1. ordered W₀.₇₅Mo₀.₂₅Te₂ in P6̄m2, hexagonal, +2.4% [112̄0] uniaxial strain, lateral dimensions fixed: HSE06@PBE calculated electronic band gap 1.12 eV
2. AlGa₂Sb₃ in I4̄m2, tetragonal: revPBE (remark: doubtful: the gap is so narrow that the bands may be crossed or inverted) calculated electronic band gap 0.10 eV
3. rock-salt LaP, (001) plane strained biaxially by -3%: PBEsol+SOC calculated electronic band gap 0.00 eV
4. CeMg₂ Laves phase: PBEsol calculated electronic band gap 0.00 eV [expt.: band gap 0 eV (MgCu2 type, a metal, no gap)]
5. Hf5CN4 in I4/m: revTPSS calculated electronic band gap 0.00 eV
6. ordered Ti₀.₅Zr₀.₅O₂ in R3̄m, rhombohedral: HSE06 calculated electronic band gap 3.05 eV [expt.: Ti0.5Zr0.5O2 (alloy, Pbcn): band gap 3.65 eV (diffuse reflectance at room temperature)]
7. ordered Mg₀.₇₅Zn₀.₂₅S in C2/m, monoclinic, (010) plane strained biaxially by +1.2%: WC calculated electronic band gap 1.53 eV
8. Ag₂In in Cm, monoclinic, (001) plane strained biaxially by +1.2%: LDA calculated electronic band gap 0.00 eV